{"formula": "α-quartz GeO₂", "sg": "No. 152", "lab value": "a = 4.982, c = 5.659 Å (hexagonal)", "xc": "rVV10", "lattice parameter along the a axis [Å]": 4.984, "c lattice constant [Å]": 5.750}
{"formula": "B1 INa", "lab value": "bulk modulus 16.1 GPa (295 K, average of room-temperature measurements in Landolt-Börnstein)", "xc": "SCAN", "bulk modulus B0 [GPa]": 17}